Calculated properties

Formula & Symmetry & System & experiment & Method & Remark & Calculated energy gap [eV] \\
\hline
ordered GaAl0.5In0.5O3 & R3 & - & - & HSE06@PBE & - & 4.0 \\
diamond (C) & - & - & band gap = 5.5 eV (diamond) & HSE06@PBE & - & 5.2 \\
MnCoBiSb3 & Pm & - & - & PBEsol & - & 0.0 \\
InSe & R3m & 2D form, thickness of 3 layers & InSe (R3m): band gap = 1.67 eV (nanostructure, 3 layers, 300 K, Photoluminescence) & HSE06@PBE & - & 1.4 \\
K6Cl5Br & P2/m & (110) surface plane, 7.9 Å thick layer & - & PBE+D3 & - & 3.2 \\
ilmenite KSbO3 & - & - & - & HSE06@PBE & - & 4.2 \\
wurtzite ZnSe & - & (10-10) surface plane, 13.8 Å thick layer & bulk ZnSe (wurtzite, P63mc): band gap = 2.8 eV & HSE06@PBE & - & 2.6 \\
t-ZrO2 & - & (100) surface plane, 9.0 Å thick layer & bulk ZrO2 (tetragonal, P42/nmc): band gap = 5.8 eV & PBE0@PBE & - & 5.6 \\
Bi2O2Se & I4/mmm & (101) surface plane, 7.4 Å thick layer & - & PBEsol+D3 & - & 1.6 \\
ordered Sn1.5Ge1.5H & - & 2D form & - & PBEsol+D3 & - & 0.0 \\
CdSiN2 & R3m & (11-20) surface plane, 4.7 Å thick layer & - & PBEsol & - & 0.5 \\
La4Zr3O12 & R-3 & - & - & r2SCAN & - & 4.5 \\
Pt2Mo-type VNi2 & - & (010) surface plane, 5.3 Å thick layer & - & LDA & - & 0.0 \\
HfTiNbN3 & C2 & - & - & LDA & - & 0.0 \\
In2GaP3 & I-4m2 & - & - & GLLB-SC & - & 1.4 \\
TaN & P-62m & (10-10) surface, 10.6 Å film & bulk TaN (ε, hexagonal, P-62m): band gap = 0 eV (a metal, no gap) & PW91 & - & 0.0 \\
PtFeCoNi5 & Immm & - & - & revPBE & - & 0.0 \\
Zn5S4Se & Cm & (010) surface, 3.8 Å film & - & PBE & - & 3.0 \\
ordered Ga0.5Al0.5As0.5Sb0.5 & P3m1 & (11-20) surface plane, 6.3 Å thick layer & - & HSEsol & - & 1.0 \\
ordered In0.125Ga0.375Al0.5 & Pm & - & - & LDA & - & 0.0 \\
rhombohedral CsGeCl3 & R3m & - & - & r2SCAN & - & 2.3 \\
ordered ZnSe0.5Te0.5 & P2 & - & ZnSe0.5Te0.5 (alloy, F-43m): band gap = 2.3 eV & HSEsol & - & 1.3 \\
stishovite (SiO2) & P42/mnm & (001) surface, 6.7 Å film & bulk SiO2 (P42/mnm): optical gap = 8.75 eV (single crystal, 290 K, optical absorption threshold) & PBEsol & - & 2.4 \\
NaZnF3 & Pnma & (001) surface plane, 8.1 Å thick layer & - & HSE06@PBE & - & 6.1 \\
InAl2P2As & Imm2 & (100) surface plane, 4.0 Å thick layer & - & PBE & - & 2.0 \\
ordered Zn0.5Hg0.5Te & R3m & - & - & HSEsol & - & 0.6 \\
B20 CoSi & P213 & - & - & HSE03 & - & 0.0 \\
ordered Mg0.25Cd0.25Zn0.5O & Amm2 & (010) surface plane, 7.9 Å thick layer & - & LDA & doubtful: so small a gap may close between the k-points & 0.0 \\
ilmenite-type MgGeO3 & R-3 & (0001) surface, 13.8 Å film & bulk MgGeO3 (Pbca): optical gap = 5.68 eV (polycrystal, 295 K, diffuse reflectance) & LDA & - & 3.8 \\
zinc-blende SnC & - & - & - & HSE06@PBE & - & 1.6 \\
InTe & R3m & 2D form, number of layers: 1 & InTe (P63/mmc): band gap = 2.1 eV (film, 1 layer, scanning tunnelling spectroscopy) & LAK & - & 2.1 \\
ordered CdI1.5Cl0.5 & - & 2D form & - & PBE+D3 & - & 2.3 \\